Computed values

1. tetragonal TaVO₅ (space group I4mm): PET-OMat-S+D3(BJ) (machine-learned potential) volume 17.4 Å³/atom [lab value: TaVO5 (Pnma): volume 16.19 Å³/atom (diffraction)]
2. SrSe2 (space group I4/mcm), on the lattice of SrS2: HSE06@PBE calculated band gap Eg 1.20 eV
3. hexagonal FeVS₂Se₂ (space group P6̄m2): PBE+D3(BJ) formation enthalpy -0.54 eV/atom
4. rhombohedral cadmium germanium diphosphide (space group R3m), biaxially strained by -1.5% in the (0001) plane: GGA-PBEsol strain perpendicular to the (0001) plane 1.075 %
5. gamma-Si3N4 (space group Fd-3m): GLLB-SC calculated lowest direct band-gap energy E_dir 5.808 eV [lab value: band gap 4.8 eV (c (cubic))]
6. monoclinic magnesium metavanadate (space group C2/m), at a pressure of 2 GPa: vdW-DF calculated band gap Eg 2.56 eV
7. L12 YIn₃: GGA-PBE D(E) averaged from about 0.2 eV below to about 0.2 eV above EF 0.444 states/eV per atom, average band velocity magnitude at EF 7.178 10⁵ m/s
8. NaCuH2Te2 (space group Pccm): WC calculated band gap Eg 0.99 eV